First-principles data

| crystal | space group | system | functional | remark | result | observed |
|---|---|---|---|---|---|---|
| vacancy-ordered double perovskite Br$_{6}$Cs$_{2}$Pt | - | vanadium substitutional on Pt, 1 in 4 | r2SCAN | - | energy of substitution -2.4 eV | - |
| Ir$_{2}$LiNaO$_{12}$Sr$_{6}$ | R32, rhombohedral | - | LDA | - | DOS within ~0.4 eV of E$_{F}$ 0.504 states/eV per atom; spin polarization ratio near the Fermi energy -22.74 %; largest local spin magnetic moment μ$_{spin}$ 0.667 μ_B | - |
| ordered W$_{0.5}$Mo$_{0.5}$O$_{3}$ | Pm, monoclinic | - | rev-vdW-DF2 | - | mean atomic volume 13 Å³ per atom | - |
| CrHfN$_{2}$W$_{2}$ | P4mm, tetragonal | - | PBEsol | doubtful: it includes the strain energy of another functional's geometry | ΔE$_{f}$ -0.9 eV per atom | - |
| Sc3In2N5 | Immm | (010) surface, 6.8 Å film | PBEsol | - | EA 2.8 eV | - |
| ScAlO3 | R32 | neutral Al vacancy, 40-atom cell | r2SCAN+rVV10 | - | total magnetic moment per cell 3 μ_B; largest local spin magnetic moment μ$_{spin}$ 0.589 μ_B | - |
| pyrite-type Se$_{2}$Zn(110) surface | - | 4.4 Å film | PBEsol | - | EA 4.3 eV | - |
| H$_{2}$MnO$_{2}$ | - | neutral V$_{\mathrm{Mn}}$ in a sheet, 35-atom cell | r2SCAN+rVV10 | not the ground state | calculated HOMO-LUMO gap 0.672 eV | - |
| AlGa$_{4}$N$_{3}$P$_{2}$(11$\bar{2}$0) surface | R3m, rhombohedral | 3.4 Å film | r2SCAN | doubtful: it includes the strain energy of another functional's geometry | surface energy per unit area 0.5 J m⁻² | - |
| AlAs$_{4}$B$_{3}$ | P$\bar{4}$3m, cubic | - | PBE | - | calculated band gap 0.9 eV | - |
| Pt2Ge | P31m | neutral Pt vacancy (10-fold site), 27-atom cell, Ge-rich | r2SCAN | doubtful: it includes the strain energy of another functional's geometry | E$_{form}$ -0.3 eV | - |
| MoSi$_{4}$Ti$_{3}$ | Pm, monoclinic | Sn$_{\mathrm{Si}}$ (site 4 of 4), 25% Sn | r2SCAN | - | DOS within ~0.4 eV of E$_{F}$ 0.592 states/eV per atom | - |
| STeTi | - | Cl$_{\mathrm{Te}}$ in a sheet, 1 in 12 | PBEsol | - | energy of substitution -1.2 eV | - |
| GeHf$_{2}$SiV$_{2}$ | P4mm, tetragonal | - | r2SCAN | - | DOS within ~0.4 eV of E$_{F}$ 0.431 states/eV per atom | - |
| Ge$_{2}$Si$_{2}$TiV(110) surface | F222, orthorhombic | 6.3 Å film | PBE | - | nearest-neighbor distance averaged over all atoms 2.452 Å; slab thickness between the outermost nuclei 5.921 Å; smallest interatomic separation 2.399 Å | - |
| HfN$_{3}$Ti$_{2}$ | I4/mmm, tetragonal | - | WC | - | DOS within ~0.2 eV of E$_{F}$ 0.356 states/eV per atom | - |
| zabuyelite (CLi$_{2}$O$_{3}$) | - | (001) surface plane, 11.5 Å film | PBEsol | - | ionisation energy 6.2 eV | - |
| Ge$_{7}$SiSn$_{4}$ | P3m1, trigonal | neutral V$_{\mathrm{Sn}}$ (site 2 of 4), 36-atom cell | r2SCAN | - | average outward breathing displacement of the defect's nearest neighbours -0.556 Å; displacement d$_{max}$ of the most displaced host atom 0.587 Å | - |
| zinc blende Si$_{0.5}$Ge$_{0.5}$ | F$\bar{4}$3m, cubic | - | SCAN | - | calculated band gap 0.8 eV | Si0.5Ge0.5 (alloy, amorphous): optical gap 1.43 eV (film, hydrogenated a-Si,Ge:H, about 50 at.% Ge, magnetron sputtered, Tauc plot) |
| Mo$_{3}$N$_{4}$V | P$\bar{3}$m1, trigonal | neutral v$_{\mathrm{Mo}}$ (site 1 of 2), 32-atom cell, from the pure elements | PET-OMat-S (machine-learned potential) | - | E$_{form}$ 1.2 eV | - |
| In5PAs3Sb | Cm | neutral As vacancy (site 2 of 3), 30-atom cell, from the pure elements | r2SCAN | doubtful | E$_{form}$ 2.7 eV | - |
| CSi(11$\bar{2}$0) surface | P6$_{3}$/mmc, hexagonal | 4.3 Å film | PBEsol | - | surface energy per unit area 3.3 J m⁻² | CSi (phase not stated): mean surface energy 2.8 J/m² (ceramic) |
| RuNiAl3 | I4mm | - | PBEsol | - | DOS within ~0.2 eV of E$_{F}$ 0.312 states/eV per atom | - |
| In$_{2}$Zn(101) surface | I4/mcm, tetragonal | 10.5 Å film | PBEsol | - | surface energy per unit area 0.6 J m⁻² | - |
| Fe$_{2}$NiPd | P4/mmm, tetragonal | - | WC | - | DOS within ~0.4 eV of E$_{F}$ 0.754 states/eV per atom; spin polarization ratio near the Fermi energy -38.83 %; largest local spin magnetic moment μ$_{spin}$ 2.717 μ_B | - |
| Mg$_{2}$Pb$_{3}$S$_{6}$Sn | P3m1, trigonal | Cl$_{\mathrm{S}}$ (site 2 of 6), 1 in 18 | SevenNet-0 (machine-learned potential) | - | energy of substitution -0.7 eV | - |
| NbS$_{4}$Sc | P2/m, monoclinic | - | PBE+D3(BJ) | - | DOS within ~0.2 eV of E$_{F}$ 0.133 states/eV per atom | - |
| zinc blende AsIn | - | neutral As$_{\mathrm{i}}$, 32-atom cell | r2SCAN | - | calculated HOMO-LUMO gap 0.000 eV | - |
| lonsdaleite Si(0001) surface | - | 12.7 Å film, hydrogen-capped | WC | - | EA 3.9 eV | - |
| In$_{2}$Te$_{3}$ | R$\bar{3}$m, rhombohedral | - | LDA (VWN)+SOC | - | calculated band gap 0.0 eV | In2Te3 (sphalerite, high-temperature, F-43m): band gap 1.0 eV (298 K, approximate) |
| rock-salt ZnO | Fm-3m | - | PBE | - | mean atomic volume 10 Å³ per atom | ZnO (P63mc): volume 11.90 Å³/atom (293 K, diffraction) |
| FeNiSTeTl | C222$_{1}$, orthorhombic | - | LDA | not the ground state | DOS within ~0.4 eV of E$_{F}$ 0.767 states/eV per atom; spin polarization ratio near the Fermi energy 2.31 %; largest local spin magnetic moment μ$_{spin}$ 1.728 μ_B | - |